Simulation summary

At the AM05 level, tungsten phosphide [Fm-3m, cubic] (at 10 GPa) shows a volume of 14.2 Å³ per atom. Experimentally, WP (Pnma) at ambient pressure has a volume of 14.39 Å³/atom (diffraction).
According to DFT-PBEsol, KSn2Cl5 [I4/mcm] (remark: doubtful) has a conduction-band effective mass of 0.47 m_e.
At the PET-OMAD-S (machine-learned potential) level, ordered Hf0.5Ti0.5Ge0.5Si1.5 [C2, monoclinic] (uniaxial strain ∥ [100]: -1%) shows a volume of 15.2 Å³ per atom.
At the DFT-PBEsol level, AlBiFe2O6 [R3] (-1.5% uniaxial strain along [0001]) shows a theoretical E_gap of 0.40 eV.
At the r2SCAN+rVV10 level, CoSnH3 [Cmcm, orthorhombic] (at 4 GPa) shows a volume of 9.4 Å³ per atom.
According to DFT-r2SCAN, CsCl-type TiRu (remark: without LO-TO splitting) has a highest optical phonon frequency at Γ of 230 1/cm.
According to DFT-r2SCAN, orthorhombic tridymite (silica) [C2221, orthorhombic] (uniaxial strain ∥ [010]: +1.5%) has a total energy per atom referenced to zero strain of 0.711 meV atom⁻¹ and a σ (uniaxial, tension positive) of 1.048 GPa.
At the DFT-PBE level, Re2CuGa [P4/mmm, tetragonal] (remark: doubtful: it includes the strain energy of another functional's geometry) shows an enthalpy of formation of 0.46 eV per atom.